First-principles data

We ran DFT (r2SCAN) on SbNO<sub>2</sub>F<sub>6</sub> (Cmmm, No. 65) (remark: doubtful) and found that its conduction-band effective mass is 7.16 m₀.
When CrTi<sub>3</sub>C<sub>4</sub> (R-3m, No. 166) is calculated with SevenNet-0 (machine-learned potential), the wavenumber of the lowest-lying optical phonon at the Brillouin zone centre (negative if imaginary) is 112.7 cm⁻¹.
When LiVPO (Pmma) is calculated with PET-OMat-S (machine-learned potential) (remark: doubtful: it relaxed to a cell whose proportions differ from the given one's by over 8%), the incompressibility is 65 GPa.
We ran PET-OMat-S (machine-learned potential) on Nb<sub>2</sub>Ta<sub>6</sub>Hf (P-3m1, No. 164) and found that its wavenumber of the lowest-lying optical phonon at the Brillouin zone centre (negative if imaginary) is 58.23 cm⁻¹.
We ran PET-OMat-S (machine-learned potential) on W2Mo3Ni (Pmmm) and found that its heat of formation is 0.3 eV/atom.
We ran PET-OMat-S (machine-learned potential) on Al<sub>4</sub>CuCo<sub>2</sub>Ru (I4/mmm, No. 139) (+0.75% (001) biaxial strain) and found that its volume is 13 Å³ per atom.
We ran DFT (PBEsol) on Ni<sub>5</sub>Sc<sub>4</sub>Y (P4/mmm, No. 123) and found that its volume is 16 Å³ per atom.
When MoHf<sub>4</sub> (R-3m, No. 166) is calculated with PBEsol+DMFT, the largest lasting magnetic moment of any d shell in the paramagnetic regime is 0.087 μB, the instantaneous d-shell moment (maximum over sites) is 1.703 μB and the ratio of the quasiparticle effective mass to the band mass is 1.024.
When HfGdN<sub>2</sub> (R-3m, No. 166) is calculated with PBEsol+SOC, the near-Fermi-level density of states (DOS, window half-width ≈ 0.2 eV) is 0.263 states/eV per atom, the largest local magnetic moment (spin contribution) is 6.685 μB and the maximum magnitude of the site-projected orbital moment is 0.038 μB.
When trüstedtite (Ni<sub>3</sub>Se<sub>4</sub>) (+0.5% (001) biaxial strain) is calculated with DFT (PBEsol), the theoretical energy gap is 0.0 eV. When unstrained Ni3Se4 (C2/m) is measured, the band gap is 0 eV (metallic, no gap).
When MgVO3 (Cmcm) is calculated with TASK, the largest local magnetic moment (spin contribution) is 1.126 μB.
When Al<sub>2</sub>Au<sub>2</sub>Sr (P4/nmm, No. 129) is calculated with r²SCAN+SOC, the near-Fermi-level density of states (DOS, window half-width ≈ 0.2 eV) is 0.409 states/eV per atom.
We ran DFT (LDA) on TlY<sub>2</sub>CsTe<sub>4</sub> (P-6m2, No. 187) and found that its theoretical minimum vertical band gap is 1.765 eV.
When VRu<sub>2</sub>O<sub>6</sub> (Cmmm, No. 65) is calculated with DFT (r2SCAN), the volume is 10 Å³ per atom.
When skippenite (Bi2Se2Te) (R-3m) (+3.6% uniaxial strain along [0001], other dimensions held) is calculated with rVV10, the conduction-band effective mass is 0.11 m₀.
When Al<sub>4</sub>PbBaSe<sub>4</sub>Te<sub>4</sub> (C222, No. 21) is calculated with GW (G0W0@HSE06), the theoretical energy gap is 2.7 eV.
When AlInSc<sub>2</sub>N<sub>4</sub> (P4mm, No. 99) is calculated with DFT (r2SCAN), the heat of formation is -1.3 eV/atom.
When Ti<sub>5</sub>HfC<sub>2</sub> (Pm, No. 6) is calculated with PET-OMat-S (machine-learned potential), the G<sub>VRH</sub> is 50.53 GPa, the modulus of elasticity (Hill average) is 134.0 GPa, the Poisson's ratio (Voigt–Reuss–Hill average) is 0.327, the v<sub>L</sub> (polycrystal) is 5.701 km/s, the polycrystalline transverse sound velocity is 2.894 km/s and the Debye temperature from elastic constants is 389.8 K.
We ran DFT (r2SCAN) on K<sub>2</sub>Ca<sub>2</sub>SbBi (P4mm, No. 99) and found that its second-order elastic constant C<sub>33</sub> is 31.75 GPa, its second-order elastic constant C<sub>44</sub> is 6.61 GPa, its Poisson's ratio (Voigt–Reuss–Hill average) is 0.281, its v<sub>L</sub> (polycrystal) is 3.092 km/s, its polycrystalline transverse sound velocity is 1.708 km/s and its Debye temperature from elastic constants is 165.6 K.
We ran DFT (r2SCAN) on In3S4 (Cmmm) (-3% uniaxial strain along [010]) (remark: doubtful) and found that its strain energy is 7.076 meV/atom.
When PuS (Pm-3m, No. 221) is calculated with WC, the magnetic moment per atom is 2.9 μ_B/atom.
When Rb3ReO4 (Imm2) (+2.4% uniaxial strain along [001]) is calculated with DFT (PBEsol) (remark: doubtful), the shortest bond length from Re to its first coordination sphere is 1.797 angstrom and the d<sub>max</sub> from Re to its first coordination shell is 1.819 angstrom.
We ran DFT (PBEsol) on orthorhombic Cd₄SeSTe₂ (Aem2, #39) and found that its volume is 30 Å³ per atom.
We ran DFT (PBEsol) on TaYSr<sub>2</sub>O<sub>6</sub> (P2<sub>1</sub>/c, No. 14) and found that its conduction-band effective mass is 0.74 m₀.
We ran r²SCAN+rVV10 on CTe2 (P42/mnm) and found that its volume is 36 Å³ per atom.
When Bi<sub>2</sub>MnSr (I-4m2, No. 119) (under 1.5 GPa pressure) is calculated with WC, the largest local magnetic moment (spin contribution) is 4.007 μB. As measured, Bi2MnSr (I4/mmm) at ambient pressure has an ordered moment of 3.75 μB (single crystal, for Mn, 10 K, single-crystal neutron diffraction).
When Hf2ZrSnS8 (P1) is calculated with evGW@r²SCAN, the theoretical minimum vertical band gap is 2.026 eV.
When Ni<sub>2</sub>Pt<sub>2</sub>Co<sub>3</sub>Mn (P-4m2, No. 115) is calculated with r²SCAN+rVV10, the near-Fermi-level density of states (DOS, window half-width ≈ 0.2 eV) is 0.576 states/eV per atom, the spin polarisation near the Fermi level is -51.44 % and the largest local magnetic moment (spin contribution) is 3.768 μB.
When SbAlB2P4 (P3m1) is calculated with rVV10, the near-Fermi-level density of states (DOS, window half-width ≈ 0.2 eV) is 0.227 states/eV per atom.
We ran MGGAC on SnCd<sub>2</sub>GeS<sub>6</sub> (R3, No. 146) (lattice fixed to that of Zn<sub>2</sub>SnGeS<sub>6</sub>) and found that its theoretical energy gap is 1.6 eV.
When ZnRu<sub>4</sub>V<sub>2</sub>Si (P4/nmm, No. 129) (+4.5% (100) biaxial strain) is calculated with DFT (PBEsol), the volume is 13 Å³ per atom.
When Al<sub>2</sub>Ga<sub>4</sub>As<sub>3</sub>P<sub>3</sub> (P3m1, No. 156) is calculated with DFT (r2SCAN), the polycrystalline transverse sound velocity is 3.490 km/s and the Debye temperature from elastic constants is 414.2 K.